Calculated properties

Experiment gives MgMoO4 (C2/m) an optical gap of 4.97 eV (the energy at which the edge's Urbach tails converge, from 100 to 500 K, by optical absorption, on a single crystal). We ran TPSSh on P substituting for O (next to 1 Mg and 2 Mo) in wolframite-type MgMoO4 in P2/c (12.5% P) and found that its calculated width of the largest electronic gap close to E_F is 0.984 eV, its calculated HOMO-LUMO gap is 0.763 eV, its M_tot per cell is 1 Bohr magnetons and its largest on-site spin moment is 0.754 Bohr magnetons. When the (11-20) hexagonal Cr₄GeC₂As surface in P-6m2 (5.9 Å thick film) is calculated with HSE06 (remark: doubtful: it includes the strain energy of another functional's geometry), the specific surface energy is 1.7 J/m^2. We ran GGA-PBEsol on Sb substituting for Ge in Pt2Ge in I4/mmm (1 in 8) and found that its substitutional energy is 0.7 eV. When the (11-20) trigonal ordered Ba₀.₅Ca₀.₅AuAs surface in P-3m1 (4.5 Å thick film) is calculated with HSE06, the ionization energy is 3.9 eV. As measured, Mo3Zn2O8 (P63mc) has a band gap of 1.75 eV (polar hexagonal A2Mo3O8 (kamiokite type), single crystal, optical transmittance). When hexagonal Mo₃Zn₂O₈ in P6₃mc is calculated with r2SCAN+rVV10 (remark: doubtful: this method may have relaxed the cell to another structure than the given one), the calculated width of the largest electronic gap close to E_F is 0.875 eV and the calculated HOMO-LUMO gap is 0.875 eV. When the point defect Ni(Al) in B20 AlPd (substituted fraction x = 1/16) is calculated with GGA-PBEsol, the density of electronic states g(E) within roughly 0.4 eV on either side of the Fermi level is 0.394 states/eV per atom. When the point defect Cd(Mg) (site 7 of 7) in orthorhombic AlZrMg₁₄ in Amm2 (7.14% Cd substitution) is calculated with MS-B86bl, the density of electronic states g(E) within roughly 0.4 eV on either side of the Fermi level is 0.447 states/eV per atom. When monoclinic Sc₈As₃Se₄ in C2/m is calculated with HSEsol, the density of electronic states g(E) within roughly 0.4 eV on either side of the Fermi level is 0.368 states/eV per atom. We ran r²SCAN on the point defect Sb(Sn) (5-fold site) in orthorhombic Sn₃ZnRh₄Sr₂ in C222 (substituted fraction x = 1/9) and found that its lattice constant a is 6.300 angstrom, its b-axis lattice constant is 6.309 angstrom, its unit cell dimension c is 10.74 angstrom, its mean dopant-site bond length (CN = 5) is 2.603 angstrom and its change in cell volume per atom is -0.180 %. When triclinic Ag₃Rb₃SbSe₈ in P1 (two dopants in close proximity) is calculated with GGA-PBEsol, the calculated width of the largest electronic gap close to E_F is 0.396 eV and the calculated HOMO-LUMO gap is 0.396 eV. When the point defect Mn(Fe) in tetragonal FeF₃ in I4₁/amd (substituted fraction x = 1/8) is calculated with GGA-PBEsol, the substitutional energy is -1.0 eV. We ran HSEsol on orthorhombic IrB in Pnma and found that its calculated electronic band gap is 0.0 eV. When N substituting for O in LiH2OCl in Pmma (1 in 8) is calculated with BEEF-vdW, the M_tot per cell is 0.999 Bohr magnetons and the largest on-site spin moment is 0.610 Bohr magnetons. When the point defect Hg(In) in tetragonal Ga₂In₂Mg in P4/mbm (substituted fraction x = 1/12) is calculated with HSE06, the density of electronic states g(E) within roughly 0.4 eV on either side of the Fermi level is 0.394 states/eV per atom. When a (001) film of Ti2Co (about 10 Å thick ({100} on the underlying cubic axes), with V for the outermost Ti) is calculated with MS-PBEl, the work function φ is 3.8 eV. When K2MnH6 in Fm-3m is calculated with MN15-L, the largest on-site spin moment is 3.647 Bohr magnetons. When the (10-10) hexagonal AlCu₂Ti surface in P6₃/mmc (10.6 Å thick film) is calculated with GGA-PBEsol, the work function φ is 4.0 eV. We ran rev-vdW-DF2 on a neutral Ge-on-Si antisite in La2Rh4Ge3Si in P-4m2 (40-atom cell) and found that its density of electronic states g(E) within roughly 0.4 eV on either side of the Fermi level is 0.615 states/eV per atom. When the point defect Hf(Y) (10-fold site) in monoclinic NiY₂Ge₆ in Pm (substituted fraction x = 1/8) is calculated with GGA-PBEsol, the substitutional energy is 0.9 eV. When HgZn3STe3 in P3m1 is calculated with r²SCAN, the lattice constant a is 4.270 angstrom, the unit cell dimension c is 14.12 angstrom, the crystal density is 6.046 g cm⁻³, the average nearest-neighbor distance ⟨d_NN⟩ is 2.563 angstrom and the shortest interatomic distance is 2.333 angstrom. We ran r²SCAN on the point defect Cl(C) (next to 3 Mo and 3 Zr) in triclinic Mo₂Zr₂C₃ in P-1 (substituted fraction x = 1/15) and found that its density of electronic states g(E) within roughly 0.4 eV on either side of the Fermi level is 0.424 states/eV per atom. When the point defect Mg(In) (6-fold site) in trigonal InAgNi₂ in P-3m1 (substituted fraction x = 1/9) is calculated with GGA-PBEsol, the substitutional energy is 0.3 eV. We ran EV93 on YSiO in R-3m (remark: doubtful) and found that its CBM effective mass is 0.30 m_0. We ran r²SCAN on Sn substituting for Ga (4-fold site) in YRh2Ga2 in Cmme (1 in 12) and found that its density of electronic states g(E) within roughly 0.4 eV on either side of the Fermi level is 0.473 states/eV per atom. We ran HSE06 on the (11-20) surface of TiNb3CN3 in R3m (6.2 Å film) and found that its calculated electronic band gap is 0.0 eV. When the point defect V(Mg) (q = 0) in orthorhombic CuAg₅Mg₂ in Pbam (pure-element reservoirs, 32-atom supercell) is calculated with SCAN+rVV10 (remark: doubtful: it includes the strain energy of another functional's geometry), the ΔE_f is 1.6 eV. When the (100) monoclinic ScSeS surface in P2₁ (14.7 Å thick film) is calculated with GGA-PBEsol (remark: doubtful: the cells may differ in a second way, such as a distortion that only some of them made, so their differences needn't come from the stated change), the ionization energy is 4.6 eV. We ran SevenNet-l3i5 (machine-learned potential) on As substituting for Se (site 3 of 4) in TiMo3Se8 in Pmm2 (1 in 16) (remark: doubtful: it includes the strain energy of another functional's geometry) and found that its substitutional energy is 0.9 eV. When the point defect Pt(Cu) in tetragonal Cu₂SrO₂ in I4₁/amd (substituted fraction x = 1/12) is calculated with GAM (remark: doubtful: it includes the strain energy of another functional's geometry), the substitutional energy is 1.0 eV. We ran DD-RSH-CAM on monoclinic ordered Cs₂Rb₂Zn₀.₅Hg₀.₅Bi₂ in C2/m and found that its calculated electronic band gap is 1.3 eV. When the point defect Sr(Ba) in cubic BaSi₂ in P4₃32 (substituted fraction x = 1/16) is calculated with r2SCAN+D3(BJ)-ATM, the substitutional energy is 0.1 eV. We ran AM05 on the (101) tetragonal CoW₂ surface in I4/mcm (7.4 Å thick film) and found that its density of electronic states g(E) within roughly 0.2 eV on either side of the Fermi level is 1.106 states/eV per atom.